Simulation summary

thorium monosulfide [Fm3̄m, no. 225] | AM05 | lattice constant a 5.651 Å [experiment: a = 5.682 Å (face-centred cubic)]
Heusler Co₂FeGe [Fm3̄m, no. 225] | HSEsol | lattice constant a 5.658 Å [experiment: a = 5.738 Å (Heusler)]
monoclinic bismuth trioxide | HSE06+D3 | lattice constant a 5.799 Å | lattice constant b 8.032 Å | lattice constant c 7.406 Å | cell angle β 112.74 degrees [experiment: a = 5.849, b = 8.164, c = 7.504 Å (alpha, monoclinic, 300 K, synchrotron powder XRD, on the paper's own axes)]
D023 hafnium trialuminide [I4/mmm, no. 139] | optB86b-vdW | lattice constant a 3.985 Å | lattice constant c 17.129 Å [experiment: a = 3.988, c = 17.14 Å (powder X-ray diffraction)]
rhombohedral praseodymium aluminate | vdW-DF-cx | lattice constant a 5.352 Å | lattice constant c 12.962 Å [experiment: a = 5.334, c = 12.984 Å (neutron powder diffraction)]
cubic GaV₄S₈ | r2SCAN+rVV10 | lattice constant a 9.658 Å [experiment: a = 9.661 Å (300 K, X-ray powder diffraction)]
DyNiSb [F4̄3m, no. 216] | r2SCAN+rVV10 | lattice constant a 6.282 Å [experiment: a = 6.298 Å (powder)]
Pd [Fm-3m] | r²SCAN | lattice constant a 3.912 Å [experiment: a = 3.89 Å (cubic)]
inyoite (CaB₃O₃(OH)₅·4H₂O) | BLYP | lattice constant a 8.495 Å | lattice constant b 12.488 Å | lattice constant c 10.829 Å | cell angle β 113.24 degrees
Rh2S3 [Pbcn] | vdW-DF3-opt2 | lattice constant a 8.495 Å | lattice constant b 6.010 Å | lattice constant c 6.150 Å [experiment: a = 8.462, b = 5.985, c = 6.138 Å (diffraction, on the paper's own axes)]
Pb₃(B₃O₇)(NO₃) [Pnma, no. 62] | r²SCAN | lattice constant a 10.400 Å | lattice constant b 7.993 Å | lattice constant c 11.163 Å [experiment: a = 10.348, b = 7.891, c = 11.212 Å (293 K, diffraction, on the paper's own axes)]
Pd2ZrGa [Fm-3m] | SCAN | lattice constant a 6.390 Å [experiment: a = 6.375 Å (polycrystal, powder XRD)]
grossular (Ca₃Al₂Si₃O₁₂) | BEEF-vdW | lattice constant a 11.974 Å [experiment: a = 11.85 Å (294.6 K, X-ray powder diffraction at 21.4 °C)]
Ni3TeO6 [R3] | vdW-DF-cx | lattice constant a 5.092 Å | lattice constant c 13.763 Å [experiment: a = 5.11, c = 13.74 Å (trigonal (rhombohedral lattice), corundum-related, 300 K, hexagonal setting, X-ray diffraction)]
orthorhombic La4310 [Cmce, no. 64] | GGA-PBEsol | lattice constant a 5.356 Å | lattice constant b 27.456 Å | lattice constant c 5.418 Å [experiment: a = 5.413, b = 27.96, c = 5.462 Å (diffraction, on the paper's own axes)]
1T-hafnium ditelluride | optB86b-vdW | lattice constant a 3.926 Å | lattice constant c 6.695 Å [experiment: a = 3.95, c = 6.69 Å (1T)]
boron carbide [Cm, no. 8] | rVV10 | lattice constant a 8.776 Å | lattice constant b 5.615 Å | lattice constant c 5.066 Å | cell angle β 118.84 degrees
Ag8SiS6 [Pna21] | revTPSS (remark: it relaxed far from the starting structure) | lattice constant a 15.016 Å | lattice constant b 7.333 Å | lattice constant c 10.369 Å [experiment: a = 15.058, b = 7.436, c = 10.541 Å (298 K, powder XRD, on the paper's own axes)]
double perovskite barium zinc tungstate | SCAN | lattice constant a 8.110 Å [experiment: a = 8.122 Å (experimental value quoted from Iwakura et al.)]
FeB-type YPt [Pnma, no. 62] | BLYP | lattice constant a 7.254 Å | lattice constant b 4.546 Å | lattice constant c 5.674 Å
MgB4 [Pnma] | HSEsol | lattice constant a 5.421 Å | lattice constant b 4.361 Å | lattice constant c 7.404 Å [experiment: a = 5.464, b = 4.428, c = 7.472 Å (diffraction, on the paper's own axes)]
dicalcium magnesium disilicate [P4̄2₁m, no. 113] | PBE0 | lattice constant a 7.833 Å | lattice constant c 5.002 Å [experiment: a = 7.835, c = 5.009 Å (300 K, diffraction)]
Nd3Ni13B2 [P6/mmm] | revPBE | lattice constant a 5.073 Å | lattice constant c 11.020 Å [experiment: a = 5.023 Å (298 K)]
yttrium hexaboride [Pm3̄m, no. 221] | HSE | lattice constant a 4.082 Å [experiment: a = 4.101 Å (CaB6 type)]